In6GaAlN8 (P3m1), -3% uniaxial strain along [0001]; GFN1-xTB (tight binding); mean atomic volume 15.8 Å3/atom
Bi₂GeSb₂Te₇ (P3m1); rVV10; mean atomic volume 33.9 Å3/atom
OPb (Pmn2₁), biaxial ε_∥ = +0.75%, (010) plane; rev-vdW-DF2; mean atomic volume 19.3 Å3/atom [lab value: unstrained OPb (P4/nmm): volume = 19.83 Å³/atom (295 K, diffraction)]
Si₂Sn₂SrTa (Amm2); DFT (PBEsol); mean atomic volume 22.5 Å3/atom
Se₃W (P4/ncc); PBE+D3(BJ); mean atomic volume 27.9 Å3/atom
AgLaPb₅ (P4/mmm); DFT (PBE); mean atomic volume 31.0 Å3/atom
CoPW (Pnma), -1% axial strain in the [010] direction; CHGNet 0.3.0 (machine-learned potential) (remark: doubtful: it relaxed to a cell whose proportions differ from the given one's by over 8%); mean atomic volume 12.2 Å3/atom
AlGaNP (P3m1); DFT-LDA; mean atomic volume 15.2 Å3/atom
Hf2HF (P-4m2), at 6 GPa; DFT-LDA; mean atomic volume 12.6 Å3/atom
CaO₆PbZr₂ (P4/mmm); DFT (PBEsol); mean atomic volume 13.9 Å3/atom
zinc-blende ZnS (F-43m); MACE-MPA-0+D3(BJ) (machine-learned potential); mean atomic volume 19.5 Å3/atom [lab value: volume = 19.78 Å³/atom (diffraction)]
HfSSi (P4/nmm); DFT (PBEsol); mean atomic volume 16.2 Å3/atom [lab value: volume = 16.52 Å³/atom (diffraction)]